{"compound": "Sr2AgO2F", "space_group": "R-3m", "method": "r2SCAN shifted to the HSE06 gap", "n∞": 1.83, "electronic part of the relative permittivity (εel)": 3.35, "refractive index at a wavelength of 589 nm": 1.88, "birefringence Δn at long wavelengths": 0.028, "optical anisotropy Δn (589 nm)": 0.039, "Vd": 22}
{"compound": "RbTlSnBr4", "space_group": "I4mm", "method": "r2SCAN+rVV10 shifted to the HSE06 gap", "n∞": 2.26, "electronic part of the relative permittivity (εel)": 5.09, "refractive index at a wavelength of 589 nm": 2.27, "birefringence Δn at long wavelengths": 0.223, "optical anisotropy Δn (589 nm)": 0.057, "energy at which direct absorption first reaches 1 per micrometre [eV]": 1.51}
{"compound": "Zn2V4O9", "space_group": "P-1", "method": "r2SCAN+U shifted to the HSE06 gap", "n∞": 3.20, "electronic part of the relative permittivity (εel)": 10.3, "refractive index at a wavelength of 589 nm": 1.98, "birefringence Δn at long wavelengths": 0.859, "optical anisotropy Δn (589 nm)": 0.646, "energy at which direct absorption first reaches 1 per micrometre [eV]": 0.70}
{"compound": "Pb2CrF7", "space_group": "P21/c", "method": "r2SCAN+U shifted to the HSE06 gap", "n∞": 1.72, "electronic part of the relative permittivity (εel)": 2.97, "refractive index at a wavelength of 589 nm": 1.75, "birefringence Δn at long wavelengths": 0.016, "optical anisotropy Δn (589 nm)": 0.017, "Vd": 47}
{"compound": "FrPbCl3", "space_group": "P4/mbm", "method": "r2SCAN shifted to the HSE06 gap with spin–orbit coupling", "n∞": 1.99, "electronic part of the relative permittivity (εel)": 3.96, "refractive index at a wavelength of 589 nm": 2.15, "birefringence Δn at long wavelengths": 0.032, "optical anisotropy Δn (589 nm)": 0.063, "energy at which direct absorption first reaches 1 per micrometre [eV]": 1.82}
{"compound": "TlAg2RhF8", "space_group": "P2/m", "method": "r2SCAN shifted to the HSE06 gap", "n∞": 1.91, "electronic part of the relative permittivity (εel)": 3.64, "refractive index at a wavelength of 589 nm": 2.16, "birefringence Δn at long wavelengths": 0.215, "optical anisotropy Δn (589 nm)": 0.401, "energy at which direct absorption first reaches 1 per micrometre [eV]": 2.11}
{"compound": "Rb2CuAuBr2Cl4", "space_group": "I4/mmm", "method": "r2SCAN+rVV10 shifted to the HSE06 gap", "n∞": 3.67, "electronic part of the relative permittivity (εel)": 13.5, "birefringence Δn at long wavelengths": 2.097, "optical anisotropy Δn (589 nm)": 1.865, "energy at which direct absorption first reaches 1 per micrometre [eV]": 0.67, "theoretical absorption threshold measured from the band-gap energy [eV]": 0.10}
{"compound": "RhBrCl2", "space_group": "C2/m", "method": "r2SCAN+rVV10 shifted to the HSE06 gap", "n∞": 2.35, "electronic part of the relative permittivity (εel)": 5.51, "refractive index at a wavelength of 589 nm": 2.52, "birefringence Δn at long wavelengths": 0.219, "optical anisotropy Δn (589 nm)": 0.280, "Vd": 8.6}
{"compound": "Rb(O2)4F6", "space_group": "P-1", "method": "r2SCAN+rVV10 shifted to the HSE06 gap", "n∞": 1.69, "electronic part of the relative permittivity (εel)": 2.86, "refractive index at a wavelength of 589 nm": 1.75, "birefringence Δn at long wavelengths": 0.297, "optical anisotropy Δn (589 nm)": 0.348, "Vd": 14}
{"compound": "K3Tm3NpS8", "space_group": "R-3m", "method": "r2SCAN+rVV10 shifted to the HSE06 gap", "n∞": 2.09, "electronic part of the relative permittivity (εel)": 4.37, "refractive index at a wavelength of 589 nm": 2.16, "birefringence Δn at long wavelengths": 0.139, "optical anisotropy Δn (589 nm)": 0.169, "Vd": 19}
{"compound": "CsKGeF6", "space_group": "P312", "method": "r2SCAN shifted to the HSE06 gap", "n∞": 1.36, "electronic part of the relative permittivity (εel)": 1.85, "refractive index at a wavelength of 589 nm": 1.37, "birefringence Δn at long wavelengths": 0.005, "optical anisotropy Δn (589 nm)": 0.005, "Vd": 98}
{"compound": "CsCdHfF7", "space_group": "Cmcm", "method": "r2SCAN shifted to the HSE06 gap", "n∞": 1.52, "electronic part of the relative permittivity (εel)": 2.30, "refractive index at a wavelength of 589 nm": 1.52, "birefringence Δn at long wavelengths": 0.008, "optical anisotropy Δn (589 nm)": 0.009, "Vd": 86}
{"compound": "CsPuCl4", "space_group": "P2_1/c", "method": "r2SCAN+rVV10 shifted to the HSE06 gap", "n∞": 1.68, "electronic part of the relative permittivity (εel)": 2.81, "refractive index at a wavelength of 589 nm": 1.70, "birefringence Δn at long wavelengths": 0.044, "optical anisotropy Δn (589 nm)": 0.044, "Vd": 39}
{"compound": "Li7Cu2N3", "space_group": "R-3m", "method": "r2SCAN shifted to the HSE06 gap", "n∞": 2.51, "electronic part of the relative permittivity (εel)": 6.32, "refractive index at a wavelength of 589 nm": 2.93, "birefringence Δn at long wavelengths": 0.635, "optical anisotropy Δn (589 nm)": 1.085, "energy at which direct absorption first reaches 1 per micrometre [eV]": 1.77}
{"compound": "GdOAt", "space_group": "P4/nmm", "method": "r2SCAN+rVV10 shifted to the HSE06 gap", "n∞": 2.25, "electronic part of the relative permittivity (εel)": 5.06, "refractive index at a wavelength of 589 nm": 2.33, "birefringence Δn at long wavelengths": 0.130, "optical anisotropy Δn (589 nm)": 0.151, "Vd": 21}
{"compound": "Fr2Te", "space_group": "Fm-3m", "method": "r2SCAN+rVV10 shifted to the HSE06 gap", "n∞": 1.98, "electronic part of the relative permittivity (εel)": 3.92, "refractive index at a wavelength of 589 nm": 2.13, "energy at which direct absorption first reaches 1 per micrometre [eV]": 2.67, "theoretical absorption threshold measured from the band-gap energy [eV]": 0.55, "energy at which direct absorption first reaches 10 per micrometre [eV]": 3.28}
{"compound": "Ba2FeTeO6", "space_group": "C2/m", "method": "r2SCAN+U shifted to the HSE06 gap", "n∞": 1.99, "electronic part of the relative permittivity (εel)": 3.96, "refractive index at a wavelength of 589 nm": 2.04, "birefringence Δn at long wavelengths": 0.027, "optical anisotropy Δn (589 nm)": 0.042, "energy at which direct absorption first reaches 1 per micrometre [eV]": 2.90}
{"compound": "Ag2HgGeTeS3", "space_group": "Cm", "method": "r2SCAN+rVV10 shifted to the HSE06 gap", "n∞": 2.88, "electronic part of the relative permittivity (εel)": 8.29, "refractive index at a wavelength of 589 nm": 3.11, "birefringence Δn at long wavelengths": 0.110, "optical anisotropy Δn (589 nm)": 0.393, "energy at which direct absorption first reaches 1 per micrometre [eV]": 0.99}
{"compound": "calcium titanate-type MgAl2O4", "method": "r2SCAN shifted to the HSE06 gap", "n∞": 1.72, "electronic part of the relative permittivity (εel)": 2.94, "refractive index at a wavelength of 589 nm": 1.73, "birefringence Δn at long wavelengths": 0.020, "optical anisotropy Δn (589 nm)": 0.021, "Vd": 87, "experiment": "MgAl2O4 (Fd-3m): electronic permittivity 2.77 (300 K, infrared reflectance); MgAl2O4 (cubic spinel, Fd-3m): refractive index 1.72 (ceramic)"}
{"compound": "(H3S)(BF4)", "space_group": "P-1", "method": "r2SCAN+rVV10 shifted to the HSE06 gap", "n∞": 1.48, "electronic part of the relative permittivity (εel)": 2.18, "refractive index at a wavelength of 589 nm": 1.49, "birefringence Δn at long wavelengths": 0.043, "optical anisotropy Δn (589 nm)": 0.045, "Vd": 77}
{"compound": "KFe2PdBr8", "space_group": "Cm", "method": "r2SCAN+U+rVV10 shifted to the HSE06 gap", "n∞": 2.19, "electronic part of the relative permittivity (εel)": 4.81, "refractive index at a wavelength of 589 nm": 2.19, "birefringence Δn at long wavelengths": 0.052, "optical anisotropy Δn (589 nm)": 0.222, "energy at which direct absorption first reaches 1 per micrometre [eV]": 1.45}
{"compound": "RbPbTaS4", "space_group": "P2_1/m", "method": "r2SCAN shifted to the HSE06 gap with spin–orbit coupling", "n∞": 2.38, "electronic part of the relative permittivity (εel)": 5.65, "refractive index at a wavelength of 589 nm": 2.56, "birefringence Δn at long wavelengths": 0.161, "optical anisotropy Δn (589 nm)": 0.225, "Vd": 9.4}
{"compound": "Eu2Si5N8", "space_group": "Pmn21", "method": "r2SCAN shifted to the HSE06 gap", "n∞": 2.12, "electronic part of the relative permittivity (εel)": 4.50, "refractive index at a wavelength of 589 nm": 2.24, "birefringence Δn at long wavelengths": 0.082, "optical anisotropy Δn (589 nm)": 0.161, "energy at which direct absorption first reaches 1 per micrometre [eV]": 2.55}
{"compound": "RbAgOsCl6", "space_group": "P1", "method": "r2SCAN+rVV10 shifted to the HSE06 gap", "n∞": 2.04, "electronic part of the relative permittivity (εel)": 4.18, "refractive index at a wavelength of 589 nm": 2.05, "birefringence Δn at long wavelengths": 0.163, "optical anisotropy Δn (589 nm)": 0.261, "energy at which direct absorption first reaches 1 per micrometre [eV]": 1.48}
{"compound": "RbFeCl3", "space_group": "C2/c", "method": "r2SCAN+U shifted to the HSE06 gap", "n∞": 1.73, "electronic part of the relative permittivity (εel)": 2.99, "refractive index at a wavelength of 589 nm": 1.76, "birefringence Δn at long wavelengths": 0.041, "optical anisotropy Δn (589 nm)": 0.048, "Vd": 36}
{"compound": "C14H13N3O7", "space_group": "P-1", "method": "r2SCAN+rVV10 shifted to the HSE06 gap", "n∞": 1.86, "electronic part of the relative permittivity (εel)": 3.47, "refractive index at a wavelength of 589 nm": 1.98, "birefringence Δn at long wavelengths": 0.555, "optical anisotropy Δn (589 nm)": 0.705, "Vd": 7.5}
{"compound": "RbBa2(N3)5", "space_group": "P2/c", "method": "r2SCAN shifted to the HSE06 gap", "n∞": 1.87, "electronic part of the relative permittivity (εel)": 3.50, "refractive index at a wavelength of 589 nm": 1.92, "birefringence Δn at long wavelengths": 0.195, "optical anisotropy Δn (589 nm)": 0.214, "Vd": 25}
{"compound": "CdGaAlTe4", "space_group": "I-4", "method": "r2SCAN+rVV10 shifted to the HSE06 gap", "n∞": 2.81, "electronic part of the relative permittivity (εel)": 7.91, "refractive index at a wavelength of 589 nm": 3.23, "birefringence Δn at long wavelengths": 0.011, "optical anisotropy Δn (589 nm)": 0.007, "energy at which direct absorption first reaches 1 per micrometre [eV]": 2.18}
{"compound": "LiNbO3-type LiOsO3", "space_group": "R3c", "method": "r2SCAN shifted to the HSE06 gap", "n∞": 3.40, "electronic part of the relative permittivity (εel)": 11.6, "refractive index at a wavelength of 589 nm": 5.99, "birefringence Δn at long wavelengths": 0.215, "optical anisotropy Δn (589 nm)": 0.899, "energy at which direct absorption first reaches 1 per micrometre [eV]": 2.00}
{"compound": "RbTl2Br4", "space_group": "P2/m", "method": "r2SCAN+rVV10 shifted to the HSE06 gap", "n∞": 2.36, "electronic part of the relative permittivity (εel)": 5.57, "refractive index at a wavelength of 589 nm": 2.02, "birefringence Δn at long wavelengths": 1.159, "optical anisotropy Δn (589 nm)": 0.320, "energy at which direct absorption first reaches 1 per micrometre [eV]": 0.75}
{"compound": "C6H4ClCu2N5", "space_group": "Cc", "method": "r2SCAN+rVV10 shifted to the HSE06 gap", "n∞": 2.04, "electronic part of the relative permittivity (εel)": 4.17, "refractive index at a wavelength of 589 nm": 2.18, "birefringence Δn at long wavelengths": 0.503, "optical anisotropy Δn (589 nm)": 0.656, "energy at which direct absorption first reaches 1 per micrometre [eV]": 2.57}
{"compound": "K2ScCrS4", "space_group": "P2/m", "method": "r2SCAN shifted to the HSE06 gap", "n∞": 2.38, "electronic part of the relative permittivity (εel)": 5.66, "refractive index at a wavelength of 589 nm": 2.58, "birefringence Δn at long wavelengths": 0.208, "optical anisotropy Δn (589 nm)": 0.313, "energy at which direct absorption first reaches 1 per micrometre [eV]": 2.72}